Calculated properties

Cu4Ca3Si4 (Immm) / isotropic Eliashberg theory in r2SCAN / T_c obtained from the isotropic Eliashberg equations with the r²SCAN functional 0.5 K
NaMnCl4 (C2/c) / r2SCAN+rVV10 / ΔH_f -1.65 eV atom⁻¹
InZrPd2 (Fm-3m) / r²SCAN / cell volume per atom 17.8 Å³ per atom
Cu2ScP2(10-12) (P-3m1) / r²SCAN / work function Φ 4.91 eV
W3AlO8 (P-1) / harmonic phonons in HSE06 (with PBEsol+U's Born charges) / 1D u_rms (O, 298 K, HSE06) 0.068 Å / average vibrational frequency of oxygen atoms with the HSE06 hybrid functional 492 1/cm
Rb3Au4 (Cmcm) / r²SCAN / principal plasma energy ratio ħω_p,mid/ħω_p,max 0.62 / planar-surface α_s 58 % / luminous transmittance in daylight (10 nm film) 50 % / plasmonic figure of merit −ε′/ε″ at 633 nm 0.00 / reflectivity R(λ = 633 nm) 35 % / reflectance contrast between polarisations at 633 nm 26 points
GaTi4C2 (Cmcm) / r²SCAN / net spin moment 0.00 μB per atom
Na2PtSe2 (Cmc21) / HSE06+D3 / cell volume per atom 20.8 Å³ per atom
Sc3As2Se (Immm) / r²SCAN / r2SCAN square-wire resistivity ρ (w = 8 nm, T = 300 K) 29.9 micro-ohm cm
AlSiP (R3m) / r²SCAN / lattice contribution to the thermal conductivity along a at 300 K (Boltzmann transport, r2SCAN functional) 89.92 W m⁻¹ K⁻¹ / κ_lat,b (300 K, BTE, r2SCAN) 89.92 W m⁻¹ K⁻¹ / lattice thermal conductivity along the c axis at 300 K (BTE, r2SCAN) 68.84 W m⁻¹ K⁻¹ / cutoff MFP giving half of the total lattice thermal conductivity at 300 K by the BTE with the r2SCAN meta-GGA 218.1 nm / isotropic average of the lattice thermal conductivity tensor at 300 K without isotopic disorder (phonon Boltzmann equation, r2SCAN meta-GGA) 84.19 W m⁻¹ K⁻¹ / 4-phonon to total scattering rate ratio for heat-carrying modes (phonon BTE, r2SCAN, 300 K) 7.0 %
ZrY2N3 (P-3m1) / phonons alone in r2SCAN, at 300 K / electron mean free path λ at 300 K (r2SCAN, with any SOC correction) 8.9 nm / r2SCAN electron-phonon resistivity at 300 K, SOC-corrected where applicable 21.14 micro-ohm cm
In5P3Te3 (Pmm2) / HSE06 (remark: k-mesh untested) / κ_lat (a axis, 300 K, HSE06 BTE) 6.92 W m⁻¹ K⁻¹ / lattice contribution to the thermal conductivity along b at 300 K (Boltzmann transport, HSE06 hybrid functional) 2.23 W m⁻¹ K⁻¹ / c-axis lattice thermal conductivity at 300 K from the Boltzmann transport equation with HSE06 3.11 W m⁻¹ K⁻¹ / average lattice thermal conductivity without isotope scattering at 300 K from the Boltzmann transport equation using HSE06 4.15 W m⁻¹ K⁻¹ / HSE06 BTE lattice thermal conductivity κ_L in the best-conducting direction at 300 K 6.92 W m⁻¹ K⁻¹
CuNbZr (P4/nmm) / r²SCAN / ΔH_f -0.07 eV atom⁻¹
CrCuTe2 (R3m) / r²SCAN / shear modulus 27 GPa / Young's modulus of elasticity 71 GPa
Mg2SiO4 (Fd-3m) / a fit to the RPA's screening (on r2SCAN's bands) / screening parameter 1.50 Å⁻¹
Co3Li3Ge6O16 (P21) / r2SCAN+U / cell volume per atom 10.1 Å³ per atom
Mn4Y8Ba5O21 (I4/m) / r2SCAN+U / max. atomic moment 3.97 Bohr magnetons / magnetisation μ_0M 0.00 T / ferromagnetic stabilization energy relative to the lowest competing magnetic order -5 meV per magnetic atom
2H-NiBaO3 (P63/mmc) / perturbation theory (r2SCAN+U) / AMSET input high-frequency relative permittivity 5.5
Gd2MoO6 (C2/c) / r2SCAN+U, with HSE06's ε∞ / highest zone-centre vibrational frequency including the LO shift 880 1/cm / static birefringence 1.00
C4N6 (Cmce) / r²SCAN / ΔH_f 0.71 eV atom⁻¹
Sc4In2O9 (P-3c1), (01-13) surface / r²SCAN / E_surf 1.52 J/m2
CaAs (P-62m) / rev-vdW-DF2 / net spin moment 0.00 μB per atom
AlFe4Ge (C2/m) / r²SCAN / cell volume per atom 12.4 Å³ per atom
In3AgAs2S2 (P-4m2) / DD-r2SCANH with spin-orbit coupling / E_g^dir − E_g (DD-r2SCANH) 0.00 eV
Rb2Tl4O7 (P-31m) / r2SCAN+rVV10 with the gap of HSE06, with independent particles / film k at 633 nm 0.37 / n (film, λ = 633 nm) 2.53
Ce2OS2 (P21/c) / HSE06 / calculated E_gap 2.72 eV
Cd2MgS3 (Cmc21) / r2SCAN+rVV10 / density 3.96 g/cm³ / decomposition energy (negative if stable) 17 meV per atom / E_coh 3.36 eV atom⁻¹
Ga2Mg2Se2S3 (P1) / r²SCAN / incompressibility 39 GPa
CuNi2Ca2 (Immm) / r2SCAN+rVV10, from the optical spectrum / Drude plasma frequency 3.89 eV
Ho3S4 (Cmmm) / r²SCAN / cell volume per atom 23.4 Å³ per atom
Bi2Ge3O9 (P63/m) / HSE06+D3 / cell volume per atom 14.7 Å³ per atom; vs experiment: volume = 14.86 Å³/atom (diffraction)
BiHgLi2 (Fm-3m) / r2SCAN+rVV10 / ΔH_f -0.41 eV atom⁻¹